Simulation summary

According to MS-B86bl, the titanium niobium nitride Ti2NbN3 [Immm, no. 71] has a theoretical bandgap energy of 0.0 eV.
According to PET-OMAD-S (machine-learned potential), the tungsten boride W2B [I4/mcm, no. 140] (under uniaxial strain of +1.5% in the [100] direction) has an atomic volume of 12 A^3/atom. In experiments on unstrained W2B (I4/mcm), the volume is 12.26 Å³/atom (diffraction).
According to Stillinger-Weber (force field), Cd5SeTe4 [I-4, no. 82] has a B_0 of 45 GPa.
At the r2SCAN level, InGa4P2Sb3 [R3m, no. 160] (at a pressure of 1 GPa) shows a ΔV/V_0 of -1.587 %.
At the PBEsol level, CoNi4Al5 intermetallic [P4/mmm, no. 123] (remark: without LO-TO splitting) shows a top zone-centre optical mode of 379 1/cm.
According to HISS, Sn3SiGe [R3m, no. 160] has an energy of mixing ΔE_mix (reference states: Sn3Ge2 and Sn3Si2, both in space group R3m) of 1.995 meV/atom.
According to GW (G₀W₀@HSE06), In2GaP2Sb [I-4m2] (at 0.5 GPa) has a theoretical bandgap energy of 1.0 eV.
According to PET-MAD-S 1.6 (machine-learned potential), the barium palladium zinc germanide BaPdZn2Ge [Imm2, no. 44] (at a pressure of 2 GPa) has an atomic volume of 21 A^3/atom.